{"formula": "LiBC2O6", "sg": "C2", "xc": "PBE0", "computed band gap [eV]": 8.68}
{"formula": "tantalum nickel germanide Ta5Ni2Ge3", "sg": "P21/m", "xc": "r2SCAN meta-GGA", "computed band gap [eV]": 0.00}
{"formula": "TlBa2SbO6", "sg": "Fm-3m", "xc": "HSE06 hybrid DFT", "computed band gap [eV]": 1.12}
{"formula": "manganese titanium vanadium oxide Mn3Ti2V3O12", "sg": "P1", "xc": "r²SCAN+rVV10", "computed band gap [eV]": 0.00}
{"formula": "Fe3Co4NiGa2", "sg": "R3m", "xc": "DFT (PBEsol)", "computed band gap [eV]": 0.00}
{"formula": "Na3VO4", "sg": "Pmn21", "case": "start: r²SCAN", "xc": "GW (G0W0 from r²SCAN)", "computed band gap [eV]": 7.04}
{"formula": "ScHfIr6", "sg": "P4/mmm", "xc": "r2SCAN meta-GGA", "computed band gap [eV]": 0.00}
{"formula": "lithium yttrium cadmium arsenide LiYCdAs2", "sg": "P3m1", "xc": "HSE06 hybrid DFT", "computed band gap [eV]": 1.13}
{"formula": "cesium copper oxide Cs4CuO4", "sg": "P-1", "xc": "r2SCAN meta-GGA", "computed band gap [eV]": 0.87}
{"formula": "gallium hafnium selenide Ga2HfSe4", "sg": "R3m", "xc": "r²SCAN+rVV10", "computed band gap [eV]": 0.48}
{"formula": "Au6SeS3", "sg": "P2", "xc": "r²SCAN+D4", "computed band gap [eV]": 2.00}
{"formula": "ScNb3O6", "sg": "R-3", "xc": "DFT (PBE)", "computed band gap [eV]": 0.00}
{"formula": "CdPoO3", "sg": "Cc", "xc": "HSE06 hybrid DFT", "computed band gap [eV]": 3.71}
{"formula": "RhIr2Te3Cl3", "sg": "C2/m", "xc": "r²SCAN+D4", "computed band gap [eV]": 1.07}
{"formula": "AgBiP2Se6", "sg": "R3", "xc": "HSE06 hybrid DFT", "computed band gap [eV]": 2.19, "observed": "AgBiP2Se6 (R-3): band gap = 1.44 eV (single crystal, optical transmission)"}
{"formula": "scandium nickel germanide ScNi2Ge3", "sg": "I4/mmm", "xc": "r2SCAN meta-GGA", "computed band gap [eV]": 0.00}
{"formula": "Na3VO2F4", "sg": "Pc", "xc": "HSE06 hybrid DFT", "computed band gap [eV]": 4.74}
{"formula": "CuMgMn3Ti3O12", "sg": "P1", "xc": "r2SCAN meta-GGA", "computed band gap [eV]": 0.12}
{"formula": "sodium hexafluorophosphate (NaPF6)", "sg": "P21/c", "xc": "HSE06 hybrid DFT", "computed band gap [eV]": 10.07}
{"formula": "gallium aluminum chromium oxide GaAl2CrO6", "sg": "R3", "xc": "r²SCAN+U", "computed band gap [eV]": 3.92}
{"formula": "YHS", "sg": "P63/mmc", "xc": "HSEsol", "computed band gap [eV]": 2.70}
{"formula": "lithium nickel platinum oxide Li2NiPtO4", "sg": "P2/m", "xc": "HSE06 hybrid DFT", "computed band gap [eV]": 2.86}
{"formula": "yttrium nickel aluminum germanide Y3NiAl3Ge2", "sg": "P-62m", "xc": "r2SCAN meta-GGA", "computed band gap [eV]": 0.00}
{"formula": "TlFeOF2", "sg": "Imma", "xc": "r²SCAN+U", "computed band gap [eV]": 1.91}
{"formula": "strontium plutonium nitride Sr3PuN4", "sg": "Fmm2", "xc": "r2SCAN meta-GGA", "computed band gap [eV]": 0.12}
{"formula": "cesium hexachloroantimonate(V) (CsSbCl6)", "sg": "R-3m", "xc": "HSE06 hybrid DFT", "computed band gap [eV]": 2.66}
{"formula": "thallous chloride (TlCl)", "sg": "Pm-3m", "xc": "HSE06 hybrid DFT", "computed band gap [eV]": 2.73, "observed": "band gap = 3.22 eV (indirect)"}
{"formula": "GdMgAu", "sg": "P-62m", "xc": "DFT (PBE)", "computed band gap [eV]": 0.00}
{"formula": "Na2O2", "sg": "P63/mmc", "xc": "HSE06 hybrid DFT", "computed band gap [eV]": 3.89}
{"formula": "potassium platinum antimonide K2PtSb2", "sg": "Cmcm", "xc": "HSE06 hybrid DFT", "computed band gap [eV]": 0.00}
{"formula": "sodium copper indium iodide NaCu2InI6", "sg": "C2", "xc": "r²SCAN+rVV10", "computed band gap [eV]": 0.84}
{"formula": "lithium zinc tin antimonide Li5ZnSnSb", "sg": "R3m", "xc": "HSE06 hybrid DFT", "computed band gap [eV]": 0.28}